SevenNet-0+D3(BJ) (machine-learned potential) predicts that baddeleyite-type TiO2 (pressure: 6 GPa) has a V/N of 9.3 A^3/atom. When TiO2 (P21/c) at ambient pressure is measured, the volume is 8.68 Å³/atom (diffraction).
PBEsol gives Sc2NbVAl4Sb4 in C222, No. 21 a V/N of 19.0 A^3/atom.
PET-MAD-S 1.6 (machine-learned potential) gives Zr2Ti4NbN7 in R-3m, No. 166 (pressure: 3 GPa) a V/N of 10.3 A^3/atom.
PET-OMAD-S (machine-learned potential) gives Sr2Zr2As3Cl3 in Amm2, No. 38 a V/N of 25.6 A^3/atom.